DFT results

monoclinic C₆H₁₀N₈O₁₂Sr (C2/c, #15) by r2SCAN+rVV10 → electric field gradient Vzz at Sr 5.72 ×10²¹ V/m², EFG asymmetry (Sr) 0.18, modulus of the strontium nuclear quadrupole coupling e²Qq/h 42.2 MHz, highest zero-field quadrupole resonance frequency of the Sr nuclei 7.01 MHz
trigonal Ho₇Co₆Sn₂₃ (P-3m1, #164) by r2SCAN → atomic volume 22 Å3/atom; vs measured: volume = 21.85 Å³/atom (diffraction)
monoclinic CaCuGe₂O₆ (P2₁/c, #14) by r2SCAN+U → number of electrons in occupied 2p states per O atom 5.1, occupied O 2p band center relative to the valence band maximum -2.80 eV
orthorhombic Ir₃Zn₂Si (Cmmm, #65) by r2SCAN → bulk resistivity times mean free path along the axis where the product is largest 17.7 ×10⁻¹⁶ Ω m²
tetragonal NiAu₄Zn₅ (P4/mmm, #123) by r2SCAN → interband ε2 at 0.5 eV 61, interband ε2 at 0.75 eV 37, interband ε2 at 1 eV 16, interband ε2 at 1.25 eV 9.1, interband ε2 at 1.5 eV 8.0, interband ε2 at 2 eV 11
triclinic C₁₂H₁₀Br₂N₂Zn (P-1, #2) by HSE06 → computed min. direct gap 2.97 eV, computed band gap with SOC 2.84 eV
orthorhombic Mg₁₄ZnMnO₁₆ (Pmmm, #47) by r2SCAN+U shifted to the HSE06 gap → long-wavelength refractive index 1.74, electronic contribution to the dielectric constant 3.03, refractive index at 589 nm 1.76, zero-frequency electronic birefringence Δn(0) 0.010, birefringence at a wavelength of 589 nm 0.012, Vd 55
triclinic C₁₂H₁₄I₂N₂O₈ (P-1, #2) by r2SCAN+rVV10 → number of electrons in occupied 2p states per N atom 3.1, occupied N 2p band center relative to the valence band maximum -5.73 eV, number of electrons in occupied 5p states per I atom 1.6, occupied I 5p band center relative to the valence band maximum -4.41 eV
PbV2(P2O7)2 (P-1) by HSE06 → magnitude of the largest V magnetic moment within atomic spheres 1.54 μ_B
monoclinic Mo₃Ni₂Pt₄ (C2/m, #12) by r2SCAN → CIELAB lightness 84, CIELAB a* (+ red, − green) -1, color parameter b* 0.00, CIELAB chroma 1
rhombohedral RbPmTe₂ (R-3m, #166) by r2SCAN+rVV10 shifted to the HSE06 gap → refractive index for 589 nm light polarised normal to the c axis 2.89, refractive index for 589 nm light polarised parallel to the c-axis 2.58
tetragonal Ti₅WGa₄ (P4/mmm, #123) by r2SCAN → absorptive part ε2 of the interband dielectric function averaged from 800 to 2500 nm 36